Task: estimate the DFT (PBEsol) result for ordered NbAs$_{0.5}$P$_{0.5}$ (space group P1, No. 1).
Answer: computed band gap E$_{g}$ 0.00 eV

Q: What does DFT (PBE) give for Ge1 Nd1 Si1 (space group Imma, No. 74) ((001)-plane biaxial strain: -4.5%, cell clamped out of plane)?
A: The computed band gap E$_{g}$ is 0.00 eV.

Q: What does DFT (PBEsol) give for Cs3Na2Br5 (space group I4/mmm)?
A: The computed band gap E$_{g}$ is 3.63 eV.

Task: estimate the GFN1-xTB (tight binding) result for the molybdenum niobium sulfide MoNbS$_{4}$ (space group P$\bar{6}$m2, No. 187) (biaxially strained by -1.2% in the (0001) plane).
Answer: computed band gap E$_{g}$ 0.00 eV

Q: What does HSE06@PBE give for the tin magnesium selenide Sn$_{2}$MgSe$_{3}$ (space group P4/nmm, No. 129)?
A: The computed band gap E$_{g}$ is 0.38 eV.

Q: What does DFT (PBE) give for ordered Mg$_{0.25}$Zn$_{0.75}$Te (space group P6$_{3}$mc, No. 186)?
A: The computed band gap E$_{g}$ is 1.48 eV.
Experiment gives Mg0.25Zn0.75Te (alloy, F-43m) a band gap of 2.4 eV (UV-vis-NIR transmittance).

Q: What does DFT (PBE) give for ordered In$_{0.75}$Ga$_{0.25}$Sb$_{0.25}$As$_{0.75}$ (space group R3m, No. 160) (biaxially strained by +0.5% in the (0001) plane)?
A: The computed band gap E$_{g}$ is 0.00 eV.

Task: estimate the GLLB-SC result for zinc silicon nitride (space group P3m1, No. 156) (biaxially strained by +0.75% in the (0001) plane).
Answer: computed band gap E$_{g}$ 1.71 eV

Task: estimate the DFT (PBE) result for C7 Ge1 Si8 (space group Pm, No. 6) ([001] axis strained uniaxially by +2.25%).
Answer: computed band gap E$_{g}$ 0.00 eV

Task: estimate the DFT (PBEsol) result for the Fe-Pt-Pd-Ni compound FePtPdNi (space group Pmmm, No. 47) (under uniaxial strain of +2% in the [001] direction, other dimensions fixed).
Answer: computed band gap E$_{g}$ 0.00 eV

Task: estimate the r2SCAN meta-GGA result for melilite-type Ba$_{2}$MgGe$_{2}$O$_{7}$.
Answer: computed band gap E$_{g}$ 4.35 eV

Q: What does DFT (PBEsol) give for Ge1 O4 Ti1 (space group Cmmm, No. 65) (biaxially strained by +1.6% in the (001) plane)?
A: The computed band gap E$_{g}$ is 1.20 eV.